Calculated properties

Formula & Symmetry & System & measured & Functional & Remark & Result \\
\hline
CsCl-type cesium bromide & - & - & highest zone-centre phonon 76.39 cm⁻¹ (measured phonon dispersion) & DFT (r2SCAN) & without LO-TO splitting & top zone-centre optical mode 71 cm⁻¹ \\
YCu2Ge2 & I4/mmm & - & - & PET-OMat-S (machine-learned potential) & - & ΔE$_f$ -0.5 eV per atom \\
ZrTiS2Se2 & P3m1 & -4.5% biaxial strain in the (0001) plane & - & r2SCAN+rVV10 & - & atomic volume 21 A^3/atom \\
CuBiO$_2$ & R$\bar{3}$m, #166 & - & - & DFT-PBE & - & atomic volume 14 A^3/atom \\
BaPbZr$_2$O$_6$ & Pmm2, #25 & - & - & DFT-PBEsol & doubtful & m$_h$* (harmonic average over directions) 1.697 m0 \\
ordered Li$_3$OCl$_{0.5}$Br$_{0.5}$ & P4/mmm, #123 & uniaxial ε_[001] = +3.6%, ε$_⊥$ = 0 & - & DFT-PBE & without LO-TO splitting & top zone-centre optical mode 526 cm⁻¹ \\
In$_2$GaSb$_3$ & P3m1, #156 & - & - & revTPSS & - & atomic volume 33 A^3/atom \\
MoS$_2$ (molybdenum disulfide) & - & 2D sheet, +1.2% in-plane biaxial strain & - & DFT (r2SCAN) & without LO-TO splitting & top zone-centre optical mode 463 cm⁻¹ \\